DFT results

1. trigonal Bi4GeTe7 (space group P-3m1, trigonal), cell and ions relaxed in r2SCAN+rVV10: r²SCAN0 calculated E_g (direct) 1.61 eV [observed: band gap = 0.17 eV (layered, alternating Bi2Te3 quintuple and GeBi2Te4 septuple layers, PbBi4Te7 type, single crystal, 23 K, ARPES)]
2. chalcopyrite manganese germanium diarsenide: r²SCAN0 calculated E_g (direct) 2.70 eV
3. double perovskite barium magnesium tungstate (space group Fm-3m, cubic), at the r2SCAN geometry: G0W0 from HSE06 calculated E_g (direct) 5.13 eV
4. monoclinic nickel phosphorus trisulfide (space group C2/m, monoclinic), cell and ions relaxed in r2SCAN+rVV10: B3LYP calculated E_g (direct) 3.08 eV [observed: optical gap = 1.8 eV (roughly, the onset of absorption above weak d–d peaks, between 10 and 400 K, by spectroscopic ellipsometry, on a single crystal)]
5. tetragonal copper zinc germanium selenide (space group I-4, tetragonal): LAK calculated E_g (direct) 0.40 eV [observed: band gap = 1.38 eV (powder, diffuse reflectance)]
6. ScF3 (space group Pm-3m): PBE+D3 calculated E_g (direct) 6.72 eV
7. tetragonal lanthanum oxytelluride (space group I4/mmm, tetragonal), at the r2SCAN geometry: r²SCANh calculated E_g (direct) 3.18 eV
8. orthorhombic RbH3Se2O6 (space group P2_12_12_1, orthorhombic), at the r2SCAN geometry: G0W0 from r²SCAN calculated E_g (direct) 7.23 eV [observed: optical gap = 4.84 eV (single crystal, 293 K, optical absorption edge)]